Experiment gives In0.5Ga0.5N (alloy, wurtzite, P63mc) a band gap of 1.75 eV (film, 295 K, optical absorption). InGaN2 (P3m1) was studied in PBE0@PBE, where its theoretical energy band gap equals 1.9 eV.

Experimentally, unstrained PVO4 (Cmcm) has an ordered moment of 0.8 μB (for V, 2 K, neutron powder diffraction). Within PBEsol, CrVO4-type PVO4 ([100] axis strained uniaxially by -1.2%) (remark: not the ground state) is found to have a maximum local spin moment of 1.505 μ_B.

An atomically thin sheet of SrZrTe6 (biaxially strained in plane by +0.75%) was studied in AM05 (remark: doubtful), where its vacuum work function equals 4.5 eV.

An atomically thin sheet of WMoSeTe3 was studied in HSE06, where its theoretical energy band gap equals 1.5 eV.